DFT results

PdAgTl2Cl6 [Fm-3m], neutral Ag vacancy, 40-atom cell / r²SCAN / average displacement of first-nearest-neighbor atoms away from the defect site: 0.093 Å / largest displacement of a host atom: 0.115 Å
PdP₂S₆ [No. 5], atomically thin sheet, 2 layers thick / HSE06+D3 / calculated minimum vertical band gap: 1.718 eV / directionally averaged hole effective mass (harmonic mean): 0.581 mₑ
Sc₂Ir [No. 227], Ti_Sc (6-fold site), 1 out of 16 / r²SCAN / unit cell dimension a: 12.23 Å / average of the 6 shortest interatomic distances from the doping site: 2.619 Å / relative variation of the volume per atom: -1.115 %
Ti4InGeC2 [P-6m2], neutral Ti vacancy (site 1 of 2), 32-atom cell / r²SCAN / average displacement of first-nearest-neighbor atoms away from the defect site: 0.093 Å / largest displacement of a host atom: 0.093 Å
VIr₂Co [No. 123], neutral Ir_V, 32 atoms/cell / GGA-PBEsol / DOS near E_F (about ±0.4 eV): 0.835 states/eV per atom
Bi₂O₂Te [No. 139], N_Te, 1 out of 5 / GGA-PBEsol (remark: doubtful: a missing or small moment may come from starting with too little spin, or none) / DOS near E_F (about ±0.4 eV): 0.267 states/eV per atom
Si [No. 17], As_Si (site 7 of 7), 1 out of 36 / LDA (remark: doubtful: it includes the strain energy of another functional's geometry) / energy of substitution: 0.5 eV
Mn₃Co₂ [No. 12], (110) surface plane, film 8.8 angstroms in thickness / LDA (remark: doubtful) / work function: 4.2 eV
Ga3AlP4 [P3m1], neutral Ga vacancy (site 6 of 6), 48-atom cell / HSE (remark: doubtful: the moment doesn't fit the electron count, so bands are partly filled on this k-mesh) / calculated maximum gap around the Fermi energy: 1.146 eV / calculated energy of the lowest unoccupied state relative to the highest occupied state: 0.000 eV / net spin magnetic moment per cell: 2 μ_B / maximum local spin moment: 0.323 μ_B
MgIn₂Po₄ [No. 121] / PET-MAD-S 1.6 (machine-learned potential) (remark: without LO-TO splitting) / highest Γ-point phonon frequency: 236 cm^-1
PdNi2Sn [P4/mmm] / HSE (remark: doubtful: the average over energy may be far from the value at the Fermi level itself, and can even change the other way) / DOS near E_F (about ±0.4 eV): 0.452 states/eV per atom
Pb₂Ta₂O₇ [No. 12] / HSE / E_f: -2.3 eV/atom
MgCuAs [No. 156] / r²SCAN / average volume per atom: 18 Å3/atom [measured: MgCuAs (P4/nmm): volume = 16.31 Å³/atom (diffraction)]
MgGa5 [C2/m], (110) surface, 14.7 Å film / GGA-PBEsol / surface energy σ: 0.6 J/m²
YPtAg [No. 63], (010) surface plane, film 9.5 angstroms in thickness / GGA-PBEsol / work function: 2.7 eV
CaAsP₂ [No. 2], neutral v_As, 32-atom cell, μ_i = μ_i(pure element) / r²SCAN / formation energy: 1.2 eV